Compound & Symmetry & Case & Theory & Remark & Result & observed \\
\hline
FeMnO6Sr2 & P4/mmm & - & PBEsol & - & unit cell dimension a 5.381 Å; unit-cell edge length c 3.783 Å; density ρ 5.791 g/cm^3; average nearest-neighbor distance ⟨d_NN⟩ 2.053 Å; shortest Mn–neighbor distance in the first coordination shell 1.892 Å; d_max from Mn to its first coordination shell 1.905 Å & - \\
O2Sn & C2 & +1% isotropic strain within the (001) plane & PBEsol & - & cell volume per atom 27.2 Å³/atom & unstrained O2Sn (P42/mnm): volume 11.91 Å³/atom (diffraction) \\
BInSb2 & P3m1 & - & PBEsol & without LO-TO splitting & ω_max(Γ) 512 cm-1 & - \\
CoWS2Br2 & - & sheet & LDA & - & DOS within ~0.2 eV of E_F 0.843 states/eV per atom; near-E_F spin polarization 15.54 %; largest local spin magnetic moment μ_spin 0.390 Bohr magnetons & - \\
Ge2SSe3 & - & sheet & PBE & - & average nearest-neighbor distance ⟨d_NN⟩ 2.504 Å; thickness d from the bottommost to the topmost atom 3.142 Å; unit cell dimension a 3.556 Å; b-axis lattice constant 12.45 Å; average of the 6 shortest interatomic distances from the Ge site 2.546 Å & - \\
S2Zr & - & ultrathin sheet, in-plane uniaxial ε = +1.2%, ⊥ shortest lattice translation & GFN1-xTB (tight binding) & - & total energy per atom referenced to zero strain 0.852 meV atom⁻¹; uniaxial membrane stress (negative in compression) 0.547 N/m & - \\
Ge3Sn & Cm & +4.5% [001]/[100] shear strain & SevenNet-l3i5 (machine-learned potential) & - & total energy per atom referenced to zero strain 3.119 meV atom⁻¹; shear stress σ_s 0.828 GPa & - \\
CuPt-ordered AlAs2Ga & - & - & AM05 & - & computed minimum direct band gap 0.902 eV & - \\